Computed values

OFR2 run on orthorhombic copper zinc silicon sulfide in Pmn21 finished: length of lattice vector a = 7.282 angstrom, unit cell dimension b = 6.374 angstrom, c-axis lattice parameter = 6.094 angstrom; vs observed: a = 7.437, b = 6.4, c = 6.139 Å (single crystal, 296 K, single-crystal X-ray diffraction, on the paper's own axes)
revPBE+D3 run on wolframite InTaO4 in P2/c finished: length of lattice vector a = 4.859 angstrom, unit cell dimension b = 5.843 angstrom, c-axis lattice parameter = 5.195 angstrom, interaxial angle β = 91.33 degrees; vs observed: a = 4.826, b = 5.775, c = 5.155 Å (wolframite, powder XRD, on the paper's own axes)
RPBE run on orthorhombic Sb2Se3 in Pnma (remark: it relaxed far from the starting structure) finished: length of lattice vector a = 17.142 angstrom, unit cell dimension b = 4.072 angstrom, c-axis lattice parameter = 11.322 angstrom; vs observed: a = 11.741, b = 3.962, c = 11.585 Å (orthorhombic, 40 K, Pnma setting, powder XRD, on the paper's own axes)
PBE+D3 run on vulcanite CuTe in Pmmn finished: length of lattice vector a = 3.150 angstrom, unit cell dimension b = 3.979 angstrom, c-axis lattice parameter = 6.802 angstrom; vs observed: a = 3.149, b = 4.086, c = 6.946 Å (on the paper's own axes)
MS2 run on cubic InTiPd2 in Fm-3m finished: length of lattice vector a = 6.374 angstrom; vs observed: a = 6.365 Å
rev-vdW-DF2 run on forsterite (magnesium orthosilicate) finished: length of lattice vector a = 10.239 angstrom, unit cell dimension b = 6.006 angstrom, c-axis lattice parameter = 4.783 angstrom; vs observed: a = 10.201, b = 5.984, c = 4.755 Å (diffraction, on the paper's own axes)
PBE+D3 run on pyrite-type manganese diselenide in Pa-3 (remark: D3 may have made this false) finished: length of lattice vector a = 6.067 angstrom; vs observed: a = 6.428 Å (single crystal, single-crystal X-ray diffraction)
vdW-DF2 run on TiP-type molybdenum monocarbide finished: length of lattice vector a = 3.091 angstrom, c-axis lattice parameter = 10.825 angstrom; vs observed: a = 2.932, c = 10.97 Å (γ', TiP type, probably stabilised by oxygen or other impurities)
BLYP run on Li2GeO3 in Cmc21 finished: length of lattice vector a = 9.728 angstrom, unit cell dimension b = 5.561 angstrom, c-axis lattice parameter = 4.987 angstrom; vs observed: a = 9.634, b = 5.481, c = 4.843 Å (diffraction, on the paper's own axes)
LDA run on MnBr2 in P-3m1 finished: length of lattice vector a = 3.718 angstrom, c-axis lattice parameter = 6.051 angstrom; vs observed: a = 3.868 Å (CdI2 type)
PBEsol run on hexagonal AgGdGe in P-62m finished: length of lattice vector a = 7.086 angstrom, c-axis lattice parameter = 4.210 angstrom; vs observed: a = 7.154, c = 4.237 Å (single crystal, single-crystal X-ray diffraction)
r2SCAN+D3 run on BaSn2S5 in Pccn finished: length of lattice vector a = 6.670 angstrom, unit cell dimension b = 10.690 angstrom, c-axis lattice parameter = 11.367 angstrom; vs observed: a = 6.674, b = 10.607, c = 11.394 Å (293 K, diffraction, on the paper's own axes)
r2SCAN run on IrSi3 in P63mc finished: length of lattice vector a = 4.729 angstrom, c-axis lattice parameter = 6.391 angstrom; vs observed: a = 4.35, c = 6.63 Å (hexagonal)
LAK run on chalcopyrite FeAgSe2 finished: length of lattice vector a = 6.071 angstrom, c-axis lattice parameter = 11.193 angstrom
optB86b-vdW run on monoclinic Tl2TeI6 in P21/c finished: length of lattice vector a = 7.699 angstrom, unit cell dimension b = 8.269 angstrom, c-axis lattice parameter = 13.598 angstrom, interaxial angle β = 123.71 degrees; vs observed: a = 7.765, b = 8.174, c = 13.756 Å (X-ray powder diffraction, on the paper's own axes)
r2SCANh run on orthorhombic lead chloride finished: length of lattice vector a = 7.669 angstrom, unit cell dimension b = 4.551 angstrom, c-axis lattice parameter = 9.179 angstrom; vs observed: a = 7.608, b = 4.525, c = 9.03 Å (on the paper's own axes)
MS2 run on SrHI3O9 in P21/c finished: length of lattice vector a = 7.060 angstrom, unit cell dimension b = 16.183 angstrom, c-axis lattice parameter = 7.372 angstrom, interaxial angle β = 93.29 degrees
r2SCAN+rVV10 run on Y3Ga5O12 in Ia-3d finished: length of lattice vector a = 12.250 angstrom; vs observed: a = 12.273 Å
rev-vdW-DF2 run on CaZn2P2 in P-3m1 finished: length of lattice vector a = 4.019 angstrom, c-axis lattice parameter = 6.774 angstrom; vs observed: a = 4.038, c = 6.836 Å (CaAl2Si2 type, X-ray diffraction)
LAK run on TiS3 in P21/m finished: length of lattice vector a = 5.119 angstrom, unit cell dimension b = 3.451 angstrom, c-axis lattice parameter = 9.039 angstrom, interaxial angle β = 97.40 degrees; vs observed: a = 4.968, b = 3.401, c = 8.81 Å (295 K, powder X-ray diffraction, on the paper's own axes)
PBEsol run on HoPt3 in Pm-3m finished: length of lattice vector a = 4.046 angstrom; vs observed: a = 4.064 Å (diffraction)
r2SCANh run on cubic gallium arsenide finished: length of lattice vector a = 5.656 angstrom; vs observed: a = 5.653 Å (cubic)
r2SCAN run on MoF5 in C2/m finished: length of lattice vector a = 9.598 angstrom, unit cell dimension b = 14.302 angstrom, c-axis lattice parameter = 5.137 angstrom, interaxial angle β = 96.85 degrees; vs observed: a = 9.65, b = 14.245, c = 5.31 Å (293 K, powder XRD, on the paper's own axes)
HSE06 run on rhombohedral perovskite cesium germanium bromide finished: length of lattice vector a = 8.017 angstrom, c-axis lattice parameter = 10.217 angstrom; vs observed: a = 7.899, c = 9.998 Å (powder X-ray diffraction)
r2SCAN+rVV10 run on monoclinic calcium metavanadate in C2/m finished: length of lattice vector a = 9.726 angstrom, unit cell dimension b = 3.629 angstrom, c-axis lattice parameter = 7.103 angstrom, interaxial angle β = 105.16 degrees; vs observed: a = 10.063, b = 3.674, c = 7.04 Å (powder, synchrotron X-ray diffraction, on the paper's own axes)
LAK run on chalcopyrite silver aluminum sulfide in I-42d finished: length of lattice vector a = 5.850 angstrom, c-axis lattice parameter = 10.350 angstrom; vs observed: a = 5.695, c = 10.26 Å
revPBE run on B20 GaPd finished: length of lattice vector a = 4.993 angstrom; vs observed: a = 4.89 Å (FeSi type)
BLYP run on spinel FeCr2S4 in Fd-3m finished: length of lattice vector a = 10.105 angstrom; vs observed: a = 9.97 Å (spinel)
LAK run on monoclinic Pr2Te4O11 in C2/c finished: length of lattice vector a = 12.913 angstrom, unit cell dimension b = 5.331 angstrom, c-axis lattice parameter = 16.632 angstrom, interaxial angle β = 105.40 degrees
r2SCAN+D4 run on orthorhombic SnAg8Se6 (remark: it relaxed far from the starting structure) finished: length of lattice vector a = 8.001 angstrom, unit cell dimension b = 7.787 angstrom, c-axis lattice parameter = 10.946 angstrom; vs observed: a = 11.07 Å (β', 298 K, on the paper's own axes)
revPBE+D3 run on β-NaFeO2-type zinc germanium nitride finished: length of lattice vector a = 5.454 angstrom, unit cell dimension b = 6.431 angstrom, c-axis lattice parameter = 5.204 angstrom; vs observed: a = 5.467, b = 6.446, c = 5.191 Å (powder XRD, on the paper's own axes)
rev-vdW-DF2 run on zircon-type ytterbium phosphate finished: length of lattice vector a = 6.861 angstrom, c-axis lattice parameter = 6.033 angstrom; vs observed: a = 6.824, c = 5.98 Å (zircon)